DFT results

When Li5In4 [P-3m1] (+0.8% uniaxial strain along [11-20]) is calculated with DFT (r2SCAN), the density of states within about 0.2 eV of the Fermi energy is 0.158 states/eV per atom, the strain energy is 0.006 meV per atom and the uniaxial stress σ (positive in tension) is 0.548 GPa.
When SnGeC [Imm2, No. 44] is calculated with DFT (r2SCAN), the density of states within about 0.2 eV of the Fermi energy is 0.304 states/eV per atom.
When CuRuIrNi [F-43m, No. 216] is calculated with vdW-DF-cx, the density of states within about 0.2 eV of the Fermi energy is 1.207 states/eV per atom and the ⟨v_F⟩ is 1.958 10⁵ m/s.
We ran PBE+D3(BJ) on InBSbAs [P3m1, No. 156] and found that its density of states within about 0.2 eV of the Fermi energy is 0.045 states/eV per atom.
When Mg4GaSb [R-3m, No. 166] is calculated with DFT-PBEsol (remark: doubtful), the density of states within about 0.2 eV of the Fermi energy is 0.185 states/eV per atom.
We ran DFT-PBE on ZrTiSi4 [F222] (+1.5% shear strain between [100] and [010]) and found that its density of states within about 0.2 eV of the Fermi energy is 0.354 states/eV per atom, its strain energy is 1.037 meV per atom and its tangential stress is 1.438 GPa.
When MnSn2 (I4/mcm) is measured, the ordered moment is 2.33 μB (for Mn, neutron diffraction). We ran WC on MnSn2 [I4/mcm, No. 140] and found that its density of states within about 0.2 eV of the Fermi energy is 0.553 states/eV per atom, its spin polarization near the Fermi level is -29.08 % and its largest single-site spin moment (m_max) is 2.335 μB.
When Zr4ZnGeC2 [P-6m2, No. 187] is calculated with DFT-PBE, the density of states within about 0.2 eV of the Fermi energy is 0.565 states/eV per atom.
When Fe2CoAu [P4/mmm, No. 123] (ε_biax = -4.5% in the (110) plane, all other strains zero) is calculated with DFT-PBEsol, the density of states within about 0.2 eV of the Fermi energy is 0.883 states/eV per atom, the ⟨v_F⟩ is 2.938 10⁵ m/s, the spin polarization near the Fermi level is -61.08 % and the largest single-site spin moment (m_max) is 2.561 μB.
When Cu3Au-type PdAu3 is calculated with r2SCAN+rVV10 (remark: doubtful), the density of states within about 0.2 eV of the Fermi energy is 0.294 states/eV per atom.
When InTe [Fm-3m, No. 225] is calculated with DFT (r2SCAN), the density of states within about 0.2 eV of the Fermi energy is 0.474 states/eV per atom and the ⟨v_F⟩ is 9.558 10⁵ m/s.
When C15 TaV2 [Fd-3m, No. 227] is calculated with AM05, the density of states within about 0.2 eV of the Fermi energy is 1.541 states/eV per atom.
We ran DFT-PBE on HfZr [P-3m1, No. 164] (in the unit cell of ZrTi) and found that its density of states within about 0.2 eV of the Fermi energy is 0.870 states/eV per atom and its ⟨v_F⟩ is 3.502 10⁵ m/s.
When WMoN2 [P3m1] is calculated with DFT (r2SCAN) (remark: doubtful: the average over energy may be far from the value at the Fermi level itself, and can even change the other way), the density of states within about 0.2 eV of the Fermi energy is 0.641 states/eV per atom.
When B2 WMo [Pm-3m] (+1.5% biaxial strain in the (001) plane) is calculated with DFT-PBE, the density of states within about 0.2 eV of the Fermi energy is 0.537 states/eV per atom, the strain energy is 10.89 meV per atom and the average in-plane stress (σ_xx + σ_yy)/2 (tensile > 0) is 7.843 GPa.
When Ti5CN4 [R-3m, No. 166] (-3% (11-20) biaxial strain) is calculated with DFT (LDA), the density of states within about 0.2 eV of the Fermi energy is 0.352 states/eV per atom.
When MnP-type CrP [Pnma] (+0.75% biaxial strain in the (001) plane) is calculated with DFT (r2SCAN), the density of states within about 0.2 eV of the Fermi energy is 0.735 states/eV per atom, the strain energy is 1.542 meV per atom and the average in-plane stress (σ_xx + σ_yy)/2 (tensile > 0) is 2.813 GPa.
When BaNbMnP2 [I-4m2, No. 119] is calculated with DFT-PBEsol, the density of states within about 0.2 eV of the Fermi energy is 0.527 states/eV per atom, the spin polarization near the Fermi level is -25.11 % and the largest single-site spin moment (m_max) is 2.254 μB.
When MoAg [Cmmm, No. 65] is calculated with rSCAN, the density of states within about 0.2 eV of the Fermi energy is 0.699 states/eV per atom and the ⟨v_F⟩ is 5.720 10⁵ m/s.
We ran DFT-PBE on MoPt2 [Immm, No. 71] (+1.2% (001) biaxial strain) and found that its density of states within about 0.2 eV of the Fermi energy is 0.668 states/eV per atom, its ⟨v_F⟩ is 4.937 10⁵ m/s, its strain energy is 7.182 meV per atom and its average in-plane stress (σ_xx + σ_yy)/2 (tensile > 0) is 6.206 GPa.
We ran DFT (r2SCAN) on Y3Sc3FeSb2 [Amm2, No. 38] (+1% axial strain in the [010] direction) and found that its density of states within about 0.2 eV of the Fermi energy is 0.946 states/eV per atom, its strain energy is 0.616 meV per atom and its uniaxial stress σ (positive in tension) is 0.793 GPa.
We ran revTPSS on Cu2Te [Fm-3m] (remark: doubtful) and found that its density of states within about 0.2 eV of the Fermi energy is 0.036 states/eV per atom.
When TiCrCSi [R3m, No. 160] (-4.5% axial strain in the [0001] direction) is calculated with DFT-PBEsol, the density of states within about 0.2 eV of the Fermi energy is 0.797 states/eV per atom, the ⟨v_F⟩ is 2.341 10⁵ m/s, the strain energy is 16.21 meV per atom and the uniaxial stress σ (positive in tension) is -9.636 GPa.
We ran DFT-PBE on WMoSi4 [C2/m, No. 12] (+3% shear deformation between [001] and [010]) and found that its density of states within about 0.2 eV of the Fermi energy is 0.089 states/eV per atom, its strain energy is 7.633 meV per atom and its tangential stress is 5.879 GPa.